In the lab, bulk Al2Ru (Fddd) shows a band gap of 0.3 eV (polycrystal, 95% dense, Arrhenius fit of resistivity above 500 K). When an Al2Ru(100) slab (I4/mmm) (thickness t = 6.3 Å) is calculated with hybrid DFT (HSE06), the calculated bandgap is 0.00 eV.
When Al8AsP3Sb4 (R3m) is calculated with HSE03, the calculated bandgap is 0.89 eV.
When SnSiGe2 (R3m) is calculated with DFT (PBE) (remark: doubtful: it includes the strain energy of another functional's geometry), the E_f is 0.09 eV/atom.
When TiNi5 (F-43m) is calculated with WC, the density of states within about 0.4 eV of the Fermi energy is 1.062 states/eV per atom.
Experiment gives bulk Bi2Te3 (R-3m) a smallest direct gap of 0.18 eV. When a sheet of rhombohedral Bi2Te3 (R-3m) (1 layer) is calculated with HSE06@PBE, the calculated min. direct gap is 1.672 eV.
When RbCsH2 (P4/mmm) is calculated with SCAN (remark: doubtful: it includes the strain energy of another functional's geometry), the mixing energy relative to RbH and CsH in the Fm-3m structure is 13.37 meV per atom.
We ran PET-OMAD-S (machine-learned potential) on a D023 Al3Zr(100) slab (I4/mmm) (thickness t = 10.0 Å) and found that its surface energy σ is 1.72 J m-2.
We ran r2SCAN+SOC on PdSn (Pnma) and found that its density of states within about 0.2 eV of the Fermi energy is 0.221 states/eV per atom.
We ran PET-OMat-S (machine-learned potential) on the Se_P defect (site 2 of 2) in Na3BP2 (P21/c) (1 in every 8 substituted) and found that its ΔE_sub is -0.07 eV.
When In2AlGa3N6 (P31m) is calculated with DFT (PBEsol), the elastic stiffness constant C13 is 95.63 GPa, the elastic stiffness constant C33 is 320.8 GPa, the elastic stiffness constant C44 is 73.69 GPa, the Poisson's ratio ν_H in the Hill approximation is 0.285, the Vickers hardness H_V from an empirical formula is 12.90 GPa and the v_L (polycrystal) is 6.816 km/s.
When the (010) surface of RuIrO4 (Cmmm) (6.3 Å film) is calculated with DFT-LDA, the work function is 6.10 eV.
We ran DFT (PBE) on a two-dimensional structure of MoSnHfS6 and found that its calculated width of the largest electronic gap close to E_F is 0.259 eV and its calculated energy gap between occupied and unoccupied states is 0.259 eV.
When an YbNaS2(11-20) slab (R-3m) (thickness t = 7.8 Å) is calculated with LAK (remark: 4f levels left out), the VBM depth below vacuum is 5.47 eV.
We ran SevenNet-0 (machine-learned potential) on a MoW(010) slab (Cmmm) (thickness t = 11.1 Å) and found that its surface energy σ is 3.01 J m-2.
When a CdCrSTe(11-20) slab (P3m1) (thickness t = 5.7 Å) is calculated with DFT (PBEsol), the avg. NN distance r_NN is 2.430 Å, the slab thickness d between the centres of the outermost atoms is 5.327 Å and the shortest interatomic distance is 2.223 Å.
We ran PBE+D3(BJ) on the Ti_Al defect in AlBNP (P-6m2) (1 in every 9 substituted) and found that its length of lattice vector a is 3.163 Å, its c is 6.330 Å, its mean dopant–neighbour distance over the 3 closest atoms is 1.883 Å and its change in cell volume per atom is -2.674 %.